Calculated properties

Crystal	Space group	System	Method	Calculated bandgap energy [eV]	measured
AlPN₂	P4̄m2	-	HSE06 hybrid DFT	0.00	-
Sr₄TiSnO₈	C2/m	-	HSE06 hybrid DFT	5.01	-
LaRu2Al2B	P4/mmm	-	HISS	0.00	-
MgLu₂HfO₆	R3̄	-	HSEsol	5.98	-
Be₂Ge₂P₃Sb	C2	-	PBEsol+SOC	0.23	-
Cd₃ZnSe₂Te₂	P3m1	-	DFT (PBEsol)	0.23	-
LiAlS₂	P6₃/mmc	-	evGW@r²SCAN	3.86	-
ceria (CeO₂)	-	-	LAK	2.14	band gap 3.2 eV (approximate value)
MgCu₂Zn₃	P6/mmm	-	HSE06 hybrid DFT	0.00	-
Ca₂RuIrGaSi	Pmm2	+6.75% shear strain between [010] and [100]	HSE06 hybrid DFT	0.00	-
Sc₄Au₃In	R3̄m	at 3 GPa	HISS	0.00	-
Ba3Bi2	P-3m1	-	HSE12s	0.58	-
Pb₂SSe	I4₁/amd	-	HSE06 hybrid DFT	0.80	PbS0.5Se0.5 (alloy, Fm-3m): band gap 0.33 eV (300 K)
ZnGe₂	Fm3̄m	-	HSE06 hybrid DFT	0.00	-
Pt3CuAl2	P3m1	-	WC	0.00	-
Nb₃Al₅	Fmm2	-	DFT (PBEsol)	0.00	-
SrZn₂SnSi	I4mm	-	LAK	0.00	-
B₅P₂AsBi₂	C2	at 20 GPa	LC-ωPBE	5.73	-
BeZn₅S₆	P3m1	-	HSE06 hybrid DFT	3.63	-
ZrSi₂O₆	Cm	on the lattice of ZrTi2O6	r²SCANh	4.54	-
SnSi₂Ge₃N₈	Pm	-	HSEsol+SOC	3.89	-
Pt8NiPd	P4/m	+1.6% biaxial strain in the (001) plane	HSEsol	0.00	-
MgHg3Se4	I-42m	-	r²SCANh+SOC	0.68	-
Ta₂WTi	F4̄3m	-	HSEsol	0.00	-
SrCuSn₂Si	I4mm	-	r2SCAN meta-GGA	0.00	-
RbAgInF₆	C2	-	PBEsol+D3(BJ)	0.00	-
In₂SiSTe₂	P3m1	-	HSE06 hybrid DFT	0.00	-
Ta₂Sn	P6₃/mmc	-	HSE06 hybrid DFT	0.00	-
KHgBiF6	P-6	-	GW (G0W0@HSE06)	6.27	-
Ba2GaO3Cl	P4/nmm	-	GW (G0W0@PBEsol)	3.26	-
Ge₂SO₃	Cm	-	r²SCAN+rVV10	1.30	-
TaAs	R3m	-	HSEsol	0.00	-